First-principles data

- orthorhombic zirconium titanate (ZrTiO$_4$) [Pmn2$_1$, orthorhombic]: DFT-HSE06 formation energy per atom -3.32 eV atom⁻¹; vs experiment: ZrTiO4 (Pbcn): formation enthalpy -2024.1 kJ/mol, or -3.4964 eV/atom (298 K)
- orthorhombic AlTa$_3$ [Cmcm, orthorhombic]: DFT-r2SCAN formation energy per atom -0.19 eV atom⁻¹; vs experiment: AlTa3 (phase not stated): formation enthalpy -37.2 kJ/mol (298 K, Knudsen effusion mass spectrometry)
- monoclinic Rh$_2$IrVY$_2$ [C2/m, monoclinic]: DFT-r2SCAN formation energy per atom -0.82 eV atom⁻¹
- rhombohedral Co$_2$Ir$_2$Ru [R$\bar{3}$m, rhombohedral]: r2SCAN+rVV10 (remark: doubtful: it includes the strain energy of another functional's geometry) formation energy per atom 0.14 eV atom⁻¹
- monoclinic Ga$_2$In$_2$Se$_5$Te [Cm, monoclinic], isolated sheet, 1 ML: rVV10 formation energy per atom -0.35 eV atom⁻¹
- cubic NiSrSi [P2$_1$3, cubic]: DFT-PBEsol formation energy per atom -0.55 eV atom⁻¹
- monoclinic CdZn$_5$S$_5$Se [P2, monoclinic]: DFT-r2SCAN formation energy per atom -0.93 eV atom⁻¹
- rhombohedral ZnPtSrBa [R3m, rhombohedral]: DFT-HSE06 (remark: doubtful: it includes the strain energy of another functional's geometry) formation energy per atom -0.62 eV atom⁻¹
- monoclinic Ga$_3$In$_3$SSe$_5$ [Cm, monoclinic], isolated sheet, 1 ML: r2SCAN+rVV10 formation energy per atom -0.62 eV atom⁻¹
- rhombohedral BiPd$_3$Ca$_2$ [R$\bar{3}$m, rhombohedral]: DFT-HSE06 formation energy per atom -0.80 eV atom⁻¹
- tetragonal Mn$_2$ErSi$_2$ [I4/mmm, tetragonal]: DFT-PBEsol formation energy per atom -0.62 eV atom⁻¹
- WSeTe [Pmmn]: rVV10 formation energy per atom -0.20 eV atom⁻¹
- monoclinic Tl$_2$RbClBr$_2$ [Cm, monoclinic]: PET-OMat-S (machine-learned potential) formation energy per atom -1.35 eV atom⁻¹
- orthorhombic WZnSe$_4$ [Pnc2, orthorhombic]: DFT (LDA) (remark: doubtful: it includes the strain energy of another functional's geometry) formation energy per atom -0.19 eV atom⁻¹
- monoclinic InAl$_3$Ga$_4$As$_6$Sb$_2$ [Cm, monoclinic]: PBEsol+D3(BJ) (remark: doubtful: it includes the strain energy of another functional's geometry) formation energy per atom -0.21 eV atom⁻¹
- rhombohedral barium bismuthate [R$\bar{3}$, rhombohedral]: DFT-r2SCAN formation energy per atom -2.03 eV atom⁻¹
- orthorhombic TlAuSb [Pna2$_1$, orthorhombic]: AM05 (remark: doubtful: it includes the strain energy of another functional's geometry) formation energy per atom 0.00 eV atom⁻¹
- monoclinic CdAg$_2$GeSeTe$_3$ [Cm, monoclinic]: r2SCAN-L (remark: doubtful: it includes the strain energy of another functional's geometry) formation energy per atom -0.22 eV atom⁻¹
- CuAg3P4Se4 [Pm]: DFT-r2SCAN formation energy per atom -0.10 eV atom⁻¹
- tetragonal Ni$_3$Pt$_3$Fe$_7$Mn [P4mm, tetragonal]: BLYP (remark: doubtful: it includes the strain energy of another functional's geometry) formation energy per atom 0.01 eV atom⁻¹
- monoclinic K$_2$BF$_6$ [Cm, monoclinic]: r2SCAN+rVV10 formation energy per atom -2.77 eV atom⁻¹
- NiAs-type BaO [P63/mmc]: SCAN+rVV10 (remark: doubtful: it includes the strain energy of another functional's geometry) formation energy per atom -2.88 eV atom⁻¹; vs experiment: BaO (Fm-3m): formation enthalpy -548 kJ/mol, or -2.84 eV/atom (quoted experimental value)
- CsRb3TeSSe4 [Cm]: MACE-MPA-0 (machine-learned potential) formation energy per atom -0.81 eV atom⁻¹
- triclinic B$_4$Te$_3$SeS$_4$ [P1, triclinic]: r2SCAN+D3(BJ) formation energy per atom -0.18 eV atom⁻¹
- triclinic RbO$_8$ [P$\bar{1}$, triclinic]: DFT (LDA) (remark: doubtful: it includes the strain energy of another functional's geometry) formation energy per atom -0.71 eV atom⁻¹
- rhombohedral Mg$_2$Cu$_7$Ca$_3$ [R$\bar{3}$m, rhombohedral]: N12 formation energy per atom -0.02 eV atom⁻¹
- L12 Ir$_3$U: DFT-PBEsol formation energy per atom -0.57 eV atom⁻¹
- rhombohedral NbZr$_3$S$_8$ [R$\bar{3}$m, rhombohedral]: DFT-HSE06 (remark: doubtful: it includes the strain energy of another functional's geometry) formation energy per atom -1.54 eV atom⁻¹
- rhombohedral scandium chloride (ScCl$_3$) [R$\bar{3}$, rhombohedral]: rev-vdW-DF2 formation energy per atom -2.33 eV atom⁻¹; vs experiment: formation enthalpy -925 kJ/mol (298 K)
- orthorhombic Cs$_2$P$_3$ [Fmmm, orthorhombic]: PBEsol+D3(BJ) formation energy per atom -0.58 eV atom⁻¹
- orthorhombic AgRbO$_2$ [Cmcm, orthorhombic]: DFT-PBEsol formation energy per atom -0.72 eV atom⁻¹
- monoclinic Co$_3$RbO$_6$ [C2/m, monoclinic]: DFT-r2SCAN formation energy per atom -1.38 eV atom⁻¹